DFT results

DFT (PBE) predicts that AlY2N3 (P-3m1, No. 164) has a polycrystalline shear modulus in the Voigt-Reuss-Hill approximation of 82.64 GPa, an E_VRH of 214.1 GPa, a C11 of 299.2 GPa, a C12 of 132.2 GPa and a C13 of 85.44 GPa.

PET-OMat-S (machine-learned potential) gives Ir2CoHfSi4 (Pm, No. 6) a polycrystalline shear modulus in the Voigt-Reuss-Hill approximation of 69.27 GPa, an E_VRH of 177.5 GPa, a ν (Hill average) of 0.281, a longitudinal acoustic velocity (polycrystalline average) of 4.672 km/s, a transverse elastic wave velocity in the polycrystal of 2.578 km/s and a Debye temperature from elastic wave velocities of 349.8 K.

r2SCAN meta-GGA gives α-PbO2 (Pbcn, No. 60) a polycrystalline shear modulus in the Voigt-Reuss-Hill approximation of 45.54 GPa, an E_VRH of 121.7 GPa, a ν (Hill average) of 0.336, a longitudinal acoustic velocity (polycrystalline average) of 4.382 km/s, a transverse elastic wave velocity in the polycrystal of 2.177 km/s and a Debye temperature from elastic wave velocities of 303.4 K.

PET-OMat-S (machine-learned potential) predicts that dhcp Al has a polycrystalline shear modulus in the Voigt-Reuss-Hill approximation of 26.95 GPa, an E_VRH of 72.38 GPa, a C11 of 121.8 GPa, a C12 of 56.94 GPa, a C13 of 55.42 GPa and a C33 of 113.2 GPa. Experimentally, Al (Fm-3m) has a shear modulus of 26 GPa (typical value) and a Young's modulus of 68 GPa (bonding wire).

MACE-MPA-0 (machine-learned potential) gives WTa7C6Si2 (Cm, No. 8) a polycrystalline shear modulus in the Voigt-Reuss-Hill approximation of 101.2 GPa, an E_VRH of 269.5 GPa, a ν (Hill average) of 0.332, a longitudinal acoustic velocity (polycrystalline average) of 5.561 km/s, a transverse elastic wave velocity in the polycrystal of 2.789 km/s and a Debye temperature from elastic wave velocities of 400.2 K.

MACE-MPA-0 (machine-learned potential) gives C40 VSi2 (P6222, No. 180) a polycrystalline shear modulus in the Voigt-Reuss-Hill approximation of 148.8 GPa, an E_VRH of 365.7 GPa, a C11 of 424.9 GPa, a C12 of 97.03 GPa, a C13 of 129.3 GPa and a C33 of 467.5 GPa. When it is measured, the shear modulus is 147.9 GPa (single crystal, Hill average of measured single-crystal elastic constants), the Young's modulus is 331 GPa, the C11 is 357.8 GPa (experimental value quoted from Chu et al. 1996), the C12 is 50.6 GPa (experimental value quoted from Chu et al. 1996), the C13 is 68.1 GPa (experimental value quoted from Chu et al. 1996) and the C33 is 422.3 GPa (experimental value quoted from Chu et al. 1996).

MACE-MPA-0 (machine-learned potential) predicts that Sn2Mg3CdO8 (Imm2, No. 44) has a polycrystalline shear modulus in the Voigt-Reuss-Hill approximation of 55.39 GPa and an E_VRH of 145.2 GPa.

PET-OMat-S+D3(BJ) (machine-learned potential) gives Bi4Sb2Te9 (C2/m) a polycrystalline shear modulus in the Voigt-Reuss-Hill approximation of 16.37 GPa and an E_VRH of 42.77 GPa.

PET-OMat-S (machine-learned potential) predicts that In3GaSb4 (R3m) has a polycrystalline shear modulus in the Voigt-Reuss-Hill approximation of 17.94 GPa, an E_VRH of 46.56 GPa, a C11 of 65.71 GPa, a C12 of 27.29 GPa, a C13 of 21.01 GPa and a C33 of 75.05 GPa.

DFT (PBE) predicts that MgGaAlSe4 (R3m, No. 160) has a polycrystalline shear modulus in the Voigt-Reuss-Hill approximation of 15.92 GPa, an E_VRH of 41.38 GPa, a C11 of 74.91 GPa, a C12 of 34.07 GPa, a C13 of 14.89 GPa and a C33 of 47.27 GPa.

EAM (force field) predicts that hcp Ni has a polycrystalline shear modulus in the Voigt-Reuss-Hill approximation of 72.92 GPa, an E_VRH of 189.6 GPa, a ΔE vs. FCC of 20.15 meV/atom, a ν (Hill average) of 0.300, a longitudinal acoustic velocity (polycrystalline average) of 5.350 km/s and a transverse elastic wave velocity in the polycrystal of 2.858 km/s. When Ni (Fm-3m) is measured, the shear modulus is 80 GPa, the longitudinal speed of sound is 5.63 km/s (polycrystal, 293 K) and the transverse speed of sound is 2990 m/s, or 2.99 km/s. When Ni (fcc, Fm-3m) is measured, the Young's modulus is 200 GPa. When Ni (phase not stated) is measured, the Poisson's ratio is 0.31 (298 K, typical handbook value, wrought metal).

SevenNet-l3i5 (machine-learned potential) predicts that rock-salt TaC (Fm-3m, No. 225) has a polycrystalline shear modulus in the Voigt-Reuss-Hill approximation of 156.7 GPa, an E_VRH of 405.2 GPa, a C11 of 661.1 GPa, a C12 of 158.3 GPa, a C44 of 113.1 GPa and a ν (Hill average) of 0.293. As measured, it has a shear modulus of 216 GPa (room-temperature experiment of Brown et al. 1966), a Young's modulus of 560 GPa, a C11 of 550 GPa (B1, single crystal, neutron data), a C12 of 150 GPa (B1, single crystal, neutron data), a C44 of 153 GPa (B1, single crystal, ultrasonics) and a Poisson's ratio of 0.24 (experiment of Brown et al. 1966).

DFT (PBEsol) predicts that cubic ZrBaO3 (optimized from Pm-3m input geometry) has a polycrystalline shear modulus in the Voigt-Reuss-Hill approximation of 99.00 GPa, an E_VRH of 247.0 GPa, a C11 of 322.6 GPa, a C12 of 83.15 GPa and a C44 of 87.17 GPa. In the lab, it shows a shear modulus of 97.2 GPa (polycrystal, 96% dense, 298 K) and a Young's modulus of 243 GPa.

PET-MAD-S 1.6 (machine-learned potential) gives ordered Sn0.5Ge0.5 (P63/mmc, No. 194) a polycrystalline shear modulus in the Voigt-Reuss-Hill approximation of 8.37 GPa, an E_VRH of 23.92 GPa, an energy relative to the P-3m1 phase of 199.8 meV/atom, a ν (Hill average) of 0.428, a longitudinal acoustic velocity (polycrystalline average) of 3.208 km/s and a transverse elastic wave velocity in the polycrystal of 1.137 km/s.

PET-OMat-S (machine-learned potential) predicts that TaSnS8 (P422) has a polycrystalline shear modulus in the Voigt-Reuss-Hill approximation of 24.06 GPa, an E_VRH of 60.60 GPa, a C11 of 86.30 GPa, a C12 of 38.64 GPa, a C13 of 13.41 GPa and a C33 of 78.90 GPa.

DFT (PBE) gives zinc-blende BP a polycrystalline shear modulus in the Voigt-Reuss-Hill approximation of 162.5 GPa, an E_VRH of 365.0 GPa, a C11 of 339.1 GPa, a C12 of 72.37 GPa and a C44 of 185.5 GPa. When it is measured, the shear modulus is 136 GPa, the Young's modulus is 324 GPa, the C11 is 315 GPa (cubic, single crystal, 298 K), the C12 is 100 GPa (zincblende, 298 K, Brillouin scattering) and the C44 is 160 GPa (293 K).